First-principles data

Calculations on the lithium gold tantalum chloride LiAuTaCl6 (space group #146) with rev-vdW-DF2 yield an a of 6.422 angstrom, a lattice parameter c of 17.43 angstrom, a mass density of 4.783 g/cm^3, a mean distance to the closest neighbouring atom of 2.428 angstrom, a shortest Au nearest-neighbour distance of 2.494 angstrom and a longest Au–neighbour distance in the first coordination sphere of 2.494 angstrom. Experiment gives SnS (Pnma) a volume of 24.19 Å³/atom (diffraction). With LDA, we obtain for beta-SnS a volume per atom of 23 Å^3/atom.